Calculated properties

r²SCAN run on InSbS4 (space group I-4) finished: volume = 29 Å³ per atom
r²SCAN run on V4NiPd (space group Cmmm), +3% biaxial strain in the (001) plane, other dimensions held finished: mean distance to the nearest neighbour = 2.606 Å, shortest distance from V to its first shell of neighbours = 2.606 Å, longest distance from V to its first shell of neighbours = 2.935 Å
optB86b-vdW run on P2S3 (space group P2_1/c), same cell size and shape as As2S3 finished: calculated band gap = 2.0 eV
rVV10 run on Sn2OBr2 (space group C2/m) finished: lowest optical phonon at the zone centre (negative if imaginary) = 40.24 cm⁻¹
r²SCAN run on Rb4AuCl3 (space group Cmmm) finished: volume = 38 Å³ per atom
GGA-PBEsol run on MoZn4 (space group Im-3m) finished: energy of formation = 0.7 eV per atom
HSE run on VIrRh (space group P6_3/mmc) finished: elastic constant C33 = 586.5 GPa, elastic constant C44 = 124.8 GPa, Poisson's ratio (Hill average) = 0.298, longitudinal speed of sound in a polycrystal = 5.961 km/s, transverse speed of sound in a polycrystal = 3.199 km/s, elastic Debye temperature = 447.1 K
HSE run on Nb2NiAl3 (space group R-3m) finished: volume = 15 Å³ per atom
PBEsol on HSE06 bands + spin-orbit coupling run on ordered Mg0.5Zn0.5O (space group C2/m), -1% uniaxial strain parallel to [010] finished: electron mobility at 300 K (mean over directions) = 261.9 cm²/(V s), electron mobility at 300 K (along the stress) = 257.4 cm²/(V s), electron mobility at 300 K (across the stress, on average) = 264.1 cm²/(V s)
HSE run on AlVO4 (space group F-43m) finished: mean electron mass = 3.02 electron masses
r²SCAN run on BaSrHgAs2 (space group Cmc2_1), same cell size and shape as BaSrHgP2 (remark: without LO-TO splitting) finished: top optical phonon = 185 cm⁻¹
r²SCAN+rVV10 run on V2RuNiSn2 (space group I-42d) (remark: doubtful: the gap is so narrow that the bands may be inverted) finished: hole mass (harmonic mean over directions) = 0.562 m_e
GGA-PBEsol run on zinc-blende BAs finished: shear modulus (Hill average) = 127.8 GPa, Young's modulus (Hill average) = 294.3 GPa, elastic constant C11 = 276.6 GPa, elastic constant C12 = 72.90 GPa, elastic constant C44 = 148.7 GPa, highest zone-centre vibration of the computed cell = 728.5 cm⁻¹ [experiment: shear modulus = 128 GPa (zinc blende, single crystal, from measured elastic constants), Young's modulus = 388 GPa (cubic, single crystal), C11 = 291 GPa (single crystal, 295 K, picosecond interferometry), C12 = 76 GPa (single crystal, 295 K, picosecond interferometry), C44 = 173 GPa (single crystal, 295 K, picosecond interferometry)]
GGA-PBEsol run on MgTa2O6 (space group P4_2/mnm), -0.8% uniaxial strain parallel to [110] (remark: without LO-TO splitting) finished: top optical phonon = 882 cm⁻¹
MACE-MPA-0 (machine-learned potential) run on Ru2CuNi (space group Pmm2) finished: volume = 13 Å³ per atom
HSE run on Hf2Mo (space group P-3m1) finished: elastic constant C33 = 226.5 GPa, elastic constant C44 = 44.05 GPa, Poisson's ratio (Hill average) = 0.359, longitudinal speed of sound in a polycrystal = 3.967 km/s, transverse speed of sound in a polycrystal = 1.860 km/s, elastic Debye temperature = 231.0 K
LDA run on ZnLaNi2As2 (space group P-3m1) finished: volume = 16 Å³ per atom
HSE run on Pt3Ni2 (space group C2/m), same cell size and shape as Rh3Ni2 (remark: doubtful: the cell isn't fully relaxed) finished: density of states within about 0.2 eV of the Fermi level = 0.353 states/eV per atom, spin polarisation near the Fermi level = -35.38 %, largest spin moment on one atom = 1.184 μB
HSE run on hexagonal Ga2S3 (space group P6_1) finished: calculated smallest direct gap = 2.962 eV [experiment: Ga2S3 (Cc): band gap = 3.4 eV]
LDA run on MgHfNiZn (space group F-43m) finished: volume = 15 Å³ per atom
LAK run on BaCaAs2 (space group P-6m2) finished: calculated smallest direct gap = 1.013 eV
evGW0@PBEsol run on ScInO3 (space group R-3) finished: calculated smallest direct gap = 5.106 eV
GGA-PBEsol run on LuInV2O8 (space group I-4m2) finished: static permittivity = 14
LDA run on ZrAuSn2 (space group P4/mmm), same cell size and shape as ZrAuGe2 (remark: doubtful) finished: mean Fermi velocity = 5.330 10⁵ m/s